First-principles data

Crystal; Space group; Case; lab value; Theory; Result
hexagonal CrSn2; P6_422; -; CrSn2 (Fddd): volume 19.60 Å³/atom (diffraction); PBEsol; volume 20 Å^3/atom
monoclinic Ni2GeSi; P2_1/m; (001)-oriented surface, 17.0 Å slab; -; MACE-MPA-0 (machine-learned potential); surface energy 1.3 J/m2